Computed values

crystal, symmetry, case, method, remark, result, expt.
BaSrMg5Au5, "Pmmm, #47", -, r²SCAN, -, density of states N(E) averaged over approximately EF ± 0.4 eV 0.432 states/eV per atom, -
Sr5Ag, "P4/mmm, #123", -, PET-MAD-S 1.6 (machine-learned potential), -, mean atomic volume 46 Å^3/atom, -
ScPd6Te, "P4/mmm, #123", -, PBEsol, -, mean atomic volume 16 Å^3/atom, -
NaCuZrS3, Cmcm, -, PBEsol, -, formation energy -1.3 eV atom⁻¹, -
NaSrHfBiO6, "F-43m, #216", -, r²SCAN, -, mean atomic volume 14 Å^3/atom, -
Mg6SnO8, "Fm-3m, #225", "+1.5% (001) biaxial strain, out-of-plane dimension fixed", r²SCAN, doubtful, hole effective mass mh* harmonically averaged over directions 1.608 m₀, -
L12 TiIr3, Pm-3m, at 6 GPa, TPSS, -, density of states N(E) averaged over approximately EF ± 0.2 eV 0.665 states/eV per atom; avg. Fermi velocity vF 4.850 10⁵ m/s, -
InAl5P3Sb3, P3m1, -, r2SCAN-L, -, formation energy -0.4 eV atom⁻¹, -
Ir5Cu, "P4/mmm, #123", -, sX-LDA, -, calculated Eg 0.0 eV, -
C3S8, "P-1, #2", at p = 3 GPa, r2SCAN+rVV10, -, mean atomic volume 18 Å^3/atom, C3S8 (P-1) at ambient pressure: volume = 20.98 Å³/atom (diffraction)
Hf5Zn3, P4/mmm, "-3% biaxial strain in the (001) plane, other dimensions held", PBEsol, -, calculated Eg 0.0 eV, -
Ta2Cr3Fe, "R-3m, #166", -, PET-OMat-S (machine-learned potential), -, formation energy -0.1 eV atom⁻¹, -
Na2Sn2O5, "C2/m, #12", -, r²SCAN, -, formation energy -1.7 eV atom⁻¹, -
Sc4P2SbAsO16, Immm, -2.4% uniaxial strain along [010], HSE06, -, photon energy at which the absorption coefficient reaches 10 μm⁻¹ 5.898 eV; R(589 nm) 10.90 %; RI at 589 nm 1.986; imaginary part of the refractive index at 589 nm 0.000; RI at 193 nm 2.545; imaginary part of the refractive index at 193 nm 0.244, -
Zr3Ir2RhIn3, "P-62m, #189", at the lattice parameters of Zr3Ir2RhAl3, HSE06, -, calculated Eg 0.0 eV, -
TiMo3S2Te6, "P3m1, #156", -, HSE06, -, density of states N(E) averaged over approximately EF ± 0.4 eV 0.137 states/eV per atom, -
Y4Ir3Au, "P4/mmm, #123", +3% axial strain in the [100] direction, r²SCAN, -, mean atomic volume 21 Å^3/atom, -
ZnHg2S2Se, "Cmc2_1, #36", -, SOGGA11, -, formation energy -0.3 eV atom⁻¹, -
V2C, P-3m1, -, HSE06, doubtful, avg. Fermi velocity vF 3.114 10⁵ m/s, -
Zr3NbO8, "Pmm2, #25", -, LDA, -, density of states N(E) averaged over approximately EF ± 0.4 eV 0.338 states/eV per atom, -
Pb2MgWO6, "P2_1/c, #14", -, PBEsol, -, photon energy at which the absorption coefficient reaches 10 μm⁻¹ 2.944 eV; R(589 nm) 25.32 %; RI at 589 nm 3.026; imaginary part of the refractive index at 589 nm 0.001; RI at 193 nm 2.083; imaginary part of the refractive index at 193 nm 1.740, -
XeC2O4F2, "C2/m, #12", at p = 0.5 GPa, HSE06+D3(BJ), -, calculated Eg 5.4 eV, -
PtCoGeSi, "Pm, #6", -, BLYP, -, density of states N(E) averaged over approximately EF ± 0.2 eV 0.327 states/eV per atom, -
Sr2Ca2MgCdP4, "Cm, #8", +1% axial strain in the [100] direction, MACE-MPA-0+D3(BJ) (machine-learned potential), -, strain-induced change in total energy 0.527 meV per atom; uniaxial stress (tension positive) 0.710 GPa, -